{"compound": "Nb₂Hf₃C₅", "space_group": "R3̄m", "system": "external pressure of 2.5 GPa", "method": "optB88-vdW", "calculated energy band gap [eV]": 0.00}
{"compound": "NbTaO₅", "space_group": "Pm", "method": "GGA-PBEsol", "calculated min. direct gap [eV]": 2.382}
{"compound": "Ni₃Co₂Si₁₀", "space_group": "R3̄m", "system": "biaxially strained by +1.6% in the (0001) plane", "method": "GFN1-xTB (tight binding)", "volume per atom [A^3/atom]": 14.6}
{"compound": "rock-salt LaAs", "space_group": "Fm-3m", "system": "-2% biaxial strain in the (001) plane", "method": "GGA-PBEsol", "remark": "doubtful", "mean density of states in a window of roughly ±0.2 eV centred on EF [states/eV per atom]": 0.127}
{"compound": "wurtzite InN", "space_group": "P63mc", "system": "at 1.5 GPa", "method": "GGA-PBEsol", "volume per atom [A^3/atom]": 15.3, "experiment": "InN (P63mc) at ambient pressure: volume 15.39 Å³/atom (diffraction)"}
{"compound": "NbCrLiO₄", "space_group": "P4₃22", "method": "optB88-vdW", "remark": "doubtful: it includes the strain energy of another functional's geometry", "formation enthalpy [eV/atom]": -2.45}
{"compound": "NbTaSe₅", "space_group": "Pmn2₁", "method": "GGA-PBE", "remark": "doubtful", "me* [mₑ]": 0.76}
{"compound": "Pb2TiSnO6", "space_group": "P4/mmm", "method": "HSE", "calculated energy band gap [eV]": 3.06}
{"compound": "Sn₄S₅Se₃", "system": "sheet, uniaxial ΔL/L0 = +0.5% along the in-plane direction orthogonal to a shortest lattice vector", "method": "DFT-LDA", "calculated energy band gap [eV]": 0.91}
{"compound": "Al3PAs2", "space_group": "P3m1", "method": "PET-MAD-S 1.6 (machine-learned potential)", "elastic stiffness coefficient c44 [GPa]": 36.91, "polycrystalline Poisson's ratio ν (Hill average)": 0.254, "empirically estimated Vickers hardness [GPa]": 6.348, "longitudinal wave velocity of the polycrystalline aggregate [km s⁻¹]": 6.236, "polycrystalline transverse sound velocity [km s⁻¹]": 3.581, "Debye characteristic temperature from elastic data [K]": 422.0}
{"compound": "SnBe₂Se₆O", "system": "sheet", "method": "HSE06@PBE", "valence band maximum below the vacuum level [eV]": 6.53}
{"compound": "WCrO6", "space_group": "I4/mmm", "system": "at 7.5 GPa", "method": "GGA-PBE", "remark": "doubtful", "mean density of states in a window of roughly ±0.4 eV centred on EF [states/eV per atom]": 0.342}